DFT results

## C4H9N7 in P21/m
rVV10 results
cell volume per atom: 8.9 Å3/atom
lab value: volume 9.42 Å³/atom (273 K, diffraction)